DFT results

Ag1 F1 Sr1 Te1 (P4/nmm)
functional: PET-OMAD-S (machine-learned potential)
remark: without LO-TO splitting
top optical phonon: 249 cm-1

α-tin (Fd-3m), at 2 gigapascals
functional: PET-OMAD-S (machine-learned potential)
remark: without LO-TO splitting
top optical phonon: 194 cm-1
experiment: Sn (alpha-Sn, diamond structure, Fd-3m): highest zone-centre phonon 197 cm⁻¹ (film, Raman spectroscopy)

C3 Hf2 Ti1 (P-3m1)
functional: SevenNet-0 (machine-learned potential)
remark: without LO-TO splitting
top optical phonon: 645 cm-1

B2 CoAl (Pm-3m), +2.25% uniaxial strain along [110]
functional: EAM (force field)
remark: without LO-TO splitting
top optical phonon: 387 cm-1

Cd3 Se2 Te1 (P-3m1)
functional: DFT-PBEsol
remark: without LO-TO splitting
top optical phonon: 156 cm-1

Ca1 Ge1 N2 (R-3m)
functional: DFT-PBEsol
remark: without LO-TO splitting
top optical phonon: 957 cm-1

NaCl-type scandium bismuthide
functional: DFT-PBEsol
remark: without LO-TO splitting
top optical phonon: 196 cm-1

germanium carbide (R-3m)
functional: DFT-PBEsol
remark: without LO-TO splitting
top optical phonon: 960 cm-1

A15 Ta3Sb
functional: DFT-r2SCAN
remark: without LO-TO splitting
top optical phonon: 215 cm-1

MgTe (Fm-3m)
functional: DFT-PBE
remark: without LO-TO splitting
top optical phonon: 139 cm-1
experiment: MgTe (phase not stated): zone-centre TO phonon 235 cm⁻¹ (300 K, Raman spectroscopy)

Al2 Cu1 Ru1 (P4/mmm)
functional: DFT-r2SCAN
remark: without LO-TO splitting
top optical phonon: 421 cm-1

rock-salt calcium sulfide (Fm-3m)
functional: DFT-PBEsol
remark: without LO-TO splitting
top optical phonon: 231 cm-1
experiment: highest zone-centre phonon 229 cm⁻¹ (single crystal, infrared reflection)

zinc-blende aluminum arsenide, uniaxial strain ∥ [001]: +1.6%
functional: GFN1-xTB (tight binding)
remark: without LO-TO splitting
top optical phonon: 336 cm-1
experiment: unstrained AlAs (zinc blende, F-43m): highest zone-centre phonon 363 cm⁻¹ (Raman)

ordered Cd0.5Zn0.5Te (P3m1)
functional: PET-OMAD-S (machine-learned potential)
remark: without LO-TO splitting
top optical phonon: 176 cm-1

LiAlSi (F-43m), -1% biaxial strain in the (110) plane
functional: MACE-MPA-0 (machine-learned potential)
remark: without LO-TO splitting
top optical phonon: 361 cm-1

divanadium carbide (P-3m1)
functional: DFT-PBE
remark: without LO-TO splitting
top optical phonon: 676 cm-1

rock-salt calcium telluride (Fm-3m)
functional: DFT-PBEsol
remark: without LO-TO splitting
top optical phonon: 163 cm-1

TiWCuNi (F-43m)
functional: EAM (force field)
remark: without LO-TO splitting
top optical phonon: 279 cm-1

rock-salt tantalum carbide (Fm-3m), at 16 gigapascals
functional: DFT (LDA)
remark: without LO-TO splitting
top optical phonon: 613 cm-1

Nb1 W1 (Pm-3m), lattice fixed to that of WMo
functional: DFT-PBEsol
remark: without LO-TO splitting
top optical phonon: 262 cm-1

α-titanium, under biaxial strain of -2.4% in the (0001) plane
functional: GFN1-xTB (tight binding)
remark: without LO-TO splitting
top optical phonon: 306 cm-1

C1 N2 Ta2 W1 (P3m1)
functional: PET-MAD-S 1.6 (machine-learned potential)
remark: without LO-TO splitting
top optical phonon: 730 cm-1

Nb1 Si4 W1 (Cmmm)
functional: DFT-r2SCAN
remark: without LO-TO splitting
top optical phonon: 402 cm-1

WSiC2 (P63mc)
functional: PET-OMAD-S (machine-learned potential)
remark: without LO-TO splitting
top optical phonon: 776 cm-1

cubic perovskite CsCdF3 (Pm-3m)
functional: PET-OMAD-S (machine-learned potential)
remark: without LO-TO splitting
top optical phonon: 376 cm-1

hcp Hf (P63/mmc), +1.5% shear strain between [0001] and [11-20]
functional: PET-OMAD-S (machine-learned potential)
remark: without LO-TO splitting
top optical phonon: 116 cm-1

Rh1 Ru1 (P-3m1)
functional: PET-MAD-S 1.6 (machine-learned potential)
remark: without LO-TO splitting
top optical phonon: 246 cm-1

dicobalt phosphide (Fm-3m)
functional: SevenNet-0 (machine-learned potential)
remark: without LO-TO splitting
top optical phonon: 341 cm-1

cubic magnesium stannide, lattice fixed to that of Mg2Pb
functional: SCAN
remark: without LO-TO splitting
top optical phonon: 208 cm-1
experiment: unstrained Mg2Sn (antifluorite, Fm-3m): highest zone-centre phonon 221 cm⁻¹ (ceramic, 300 K, Raman spectroscopy)

Cu1 N1 Zn1 (F-43m)
functional: MACE-MPA-0 (machine-learned potential)
remark: without LO-TO splitting
top optical phonon: 170 cm-1

Al2PN (P-4m2)
functional: PET-OMAD-S (machine-learned potential)
remark: without LO-TO splitting
top optical phonon: 533 cm-1

Au1 Cu1 Sn1 (I4/mmm)
functional: PET-OMAD-S (machine-learned potential)
remark: without LO-TO splitting
top optical phonon: 179 cm-1